Computed values

We ran GGA-PBEsol on CdZnW2O8 [P2] (+3% biaxial strain in the (010) plane) and found that its average electron effective mass is 1.94 m_0. We ran GGA-PBE on a 2D sheet of Sb2 Se1 Te2 and found that its directionally averaged hole effective mass (harmonic mean) is 0.234 m_0. We ran PBE+D3(BJ) on In4 S1 Se1 Te2 [P3m1, #156] and found that its atomic volume is 31.1 A^3/atom. When C4 Ge2 Si3 Sn3 [P3m1, #156] (at 20 GPa) is calculated with PET-MAD-S 1.6 (machine-learned potential), the atomic volume is 14.2 A^3/atom. We ran HSE06@PBE on Ga1 In1 O6 Y2 [P-6m2, #187] (+2% uniaxial strain along [1-100]) and found that its computed E_g^dir is 4.210 eV. Experiment gives Ru (P63/mmc) at ambient pressure a volume of 13.57 Å³/atom (diffraction). We ran GGA-PBEsol on hcp ruthenium [P63/mmc, #194] (at 8 GPa) and found that its atomic volume is 13.0 A^3/atom. We ran r²SCAN on Hf1 S5 Se1 Sn2 [P3m1, #156] and found that its average electron effective mass is 0.51 m_0. When L21 MnRu2Si is calculated with GGA-PBEsol, the atomic volume is 12.5 A^3/atom. Experiment gives Mo2C (hexagonal, P63/mmc) a formation enthalpy of -11 kcal/mol. We ran RPBE on Mo2C [Fd-3m] (remark: doubtful: it includes the strain energy of another functional's geometry) and found that its formation enthalpy is -0.11 eV per atom. We ran GFN1-xTB (tight binding) on ordered Ge0.25Si0.75 [R3m, #160] (+3% biaxial strain in the (0001) plane) and found that its computed VBM–CBM gap is 0.28 eV. We ran rev-vdW-DF2 on S3 Se1 W1 Zr1 [P3m1, #156] and found that its ρ_calc is 5.991 g/cm³, its mean nearest-neighbour distance is 2.516 angstrom, its unit-cell parameter a is 3.473 angstrom, its c lattice constant is 11.95 angstrom and its average distance from the Zr site to its 6 nearest neighbors is 2.535 angstrom. When Cl2 Gd1 P2 Ta1 [R-3m, #166] is calculated with PET-OMat-S (machine-learned potential), the atomic volume is 22.2 A^3/atom. When Co2 Ge1 V1 [Fm-3m, #225] is calculated with LDA (remark: doubtful: it includes the strain energy of another functional's geometry), the formation enthalpy is -0.25 eV per atom. We ran revPBE+D3(BJ) on γ-Si3N4 [Fd-3m] (remark: doubtful: it includes the strain energy of another functional's geometry) and found that its energy relative to the P63/m phase is 30.82 meV/atom. We ran LAK on O8 Si2 Ta1 Y1 [I-4m2, #119] (remark: doubtful: it includes the strain energy of another functional's geometry) and found that its formation enthalpy is -3.27 eV per atom. We ran GGA-PBE on Co1 Fe6 Mn1 [P4/mmm, #123] (-1.5% biaxial strain in the (001) plane) and found that its unit-cell parameter a is 5.588 angstrom, its c lattice constant is 2.876 angstrom, its ρ_calc is 8.302 g/cm³, its mean nearest-neighbour distance is 2.439 angstrom, its shortest Co–X distance (X in the first shell) is 2.452 angstrom and its longest Co bond length in the first coordination shell is 2.452 angstrom. We ran r²SCAN on B2 CuZr (-1.6% uniaxial strain along [110]) and found that its density of states within about 0.2 eV of the Fermi energy is 1.328 states/eV per atom and its average Fermi velocity is 3.050 10⁵ m/s. When ordered Mg0.25Cd0.75S [Amm2, #38] (-3% uniaxial strain along [001]) is calculated with PET-OMat-S (machine-learned potential), the atomic volume is 25.2 A^3/atom. We ran PBE+D3(BJ) on S2 Sc2 Se1 [P-3m1, #164] and found that its unit-cell parameter a is 4.003 angstrom, its c lattice constant is 9.721 angstrom, its ρ_calc is 2.869 g/cm³ and its mean nearest-neighbour distance is 2.450 angstrom. We ran GW (G0W0@PBE) on ordered Hf0.5Zr0.5O2 [P-4m2, #115] and found that its computed VBM–CBM gap is 5.84 eV. We ran GGA-PBE on Co3NiSb6As6 [R-3] and found that its atomic volume is 20.8 A^3/atom. When ScVTe4 [P-6m2] is calculated with PBE+D3(BJ), the density of states within about 0.2 eV of the Fermi energy is 0.556 states/eV per atom, the spin polarization near E_F is -7.05 % and the largest on-site spin moment is 0.968 Bohr magnetons. We ran r²SCAN on Ba2 O6 Ru1 Ta1 [P4/mmm, #123] (-2% uniaxial strain along [100]) and found that its magnetic moment is 0.11 Bohr magnetons per atom. We ran LDA on Ag2 Al2 Sr1 [I4/mmm, #139] (on the lattice of SrAg2Sn2) and found that its mean nearest-neighbour distance is 2.843 angstrom and its average distance from the Al site to its 5 nearest neighbors is 2.721 angstrom. When Hf1 N3 V1 Zr1 [P3m1, #156] is calculated with GGA-PBE (remark: doubtful), the density of states within about 0.4 eV of the Fermi energy is 0.544 states/eV per atom. When a 2D sheet of Pt1 S8 Sn1 Zr2 is calculated with HSE06, the IP is 7.01 eV. Measurements on PbTe (rock salt, Fm-3m) find a highest zone-centre phonon of 18 cm⁻¹ (5 K, optical spectroscopy). We ran GFN1-xTB (tight binding) on PbTe (lead telluride) [P63/mmc, #194] (remark: without LO-TO splitting) and found that its highest Γ-point phonon frequency is 162 cm⁻¹. We ran GGA-PBE on As1 Co1 P1 [P21, #4] and found that its computed VBM–CBM gap is 0.39 eV. When ordered Ge0.5Si2.5N4 [I-4, #82] (+2% biaxial strain in the (110) plane, other dimensions held) is calculated with GGA-PBEsol, the strain energy E_s is 14.21 meV/atom and the average in-plane stress (σ_xx + σ_yy)/2 (tensile > 0) is 11.31 GPa. We ran GGA-PBEsol on Al1 Co1 Ir2 [P3m1, #156] and found that its unit-cell parameter a is 2.714 angstrom, its c lattice constant is 8.225 angstrom, its ρ_calc is 14.88 g/cm³ and its mean nearest-neighbour distance is 2.514 angstrom. In experiments on Tl (P63/mmc), the Debye temperature is 78.5 K (α, A3). We ran GGA-PBE on Tl (thallium) [P63/mmc, #194] and found that its elastic Debye temperature θ_D is 74.52 K. Measurements on La2O3 (P-3m1) find a highest zone-centre phonon of 408 cm⁻¹ (single crystal, Raman spectroscopy). We ran GGA-PBE on hexagonal lanthana (remark: without LO-TO splitting) and found that its highest Γ-point phonon frequency is 427 cm⁻¹.